DFT results

crystal & space group & system & theory & remark & result & experimental value \\
\hline
Ta$_{2}$ZrN$_{3}$ & No. 187 & - & PBEsol & - & lattice constant a 2.962 Å; lattice constant c 17.56 Å & - \\
In$_{2}$GaAlN$_{4}$(11$\bar{2}$0) surface & No. 156 & film 6.7 angstroms in thickness & LDA & - & ionization potential 5.73 eV & - \\
ZrHfSi$_{2}$ & No. 11 & Ga$_{\mathrm{Si}}$ defect (next to 3 Hf, 2 Si and 4 Zr), 1 of 16 replaced & PBEsol & - & lattice constant a 5.253 Å; lattice constant b 3.763 Å; lattice constant c 6.906 Å; mean distance from the doped site to its 9 nearest neighbours 2.716 Å; change in volume per atom 0.499 % & - \\
Na$_{3}$Ba$_{2}$SrP$_{3}$ & No. 38 & - & MACE-MPA-0 (machine-learned potential) & - & shear modulus (Hill average) 23.20 GPa; Young's modulus (Hill average) 57.65 GPa; highest zone-centre vibration of the computed cell 212.9 cm⁻¹; energy of mixing from NaSrP and NaBaP in the P-62m structure 2.172 meV/atom; Poisson's ratio (Hill average) 0.242; longitudinal speed of sound in a polycrystal 4.413 km/s & - \\
PtAsBr & P3m1 & sheet, 3 layers & PBE+D3(BJ) & - & mean distance to the nearest neighbour 2.550 Å; height between the outermost atoms 14.96 Å; mean spacing of the layers 5.952 Å & - \\
WC-type NbN & P-6m2 & neutral Nb vacancy, 36-atom cell, N-rich & r²SCAN & - & formation energy 1.10 eV & - \\
MgZnO2 & R-3m & - & HSE06@PBE & - & computed widest gap near the Fermi level 4.647 eV; computed gap between filled and empty levels 4.647 eV & MgZnO2 (alloy, P63mc): band gap = 4.5 eV (film) \\
CsI & Fm-3m & - & SevenNet-0+D3(BJ) (machine-learned potential) & - & formation energy -1.81 eV/atom & CsI (Pm-3m): formation enthalpy = -342 kJ/mol, or -1.77 eV/atom (298 K) \\
Al$_{2}$SeS & No. 160 & 2D sheet, 2-layer & PBE+D3 & doubtful & electron affinity 4.11 eV & - \\
monoclinic Ga$_{2}$O$_{3}$(110) surface & - & film 12.0 angstroms in thickness & PBE+D3(BJ) & - & computed band gap 1.80 eV & bulk Ga2O3 (C2/m): band gap = 4.8 eV (approximate) \\
Ga$_{2}$TeSe & No. 8 & - & r2SCAN+D3(BJ) & - & lattice constant a 17.04 Å; lattice constant b 3.934 Å; lattice constant c 10.21 Å; density 5.225 g/cm³; mean distance to the nearest neighbour 2.484 Å; β of the conventional cell 105.4 ° & - \\
Al$_{7}$InN$_{4}$P$_{4}$ & No. 8 & - & PBE & - & density 3.213 g/cm³; mean distance to the nearest neighbour 2.054 Å; lattice constant a 11.57 Å; lattice constant b 7.024 Å; lattice constant c 8.364 Å; β of the conventional cell 132.7 ° & - \\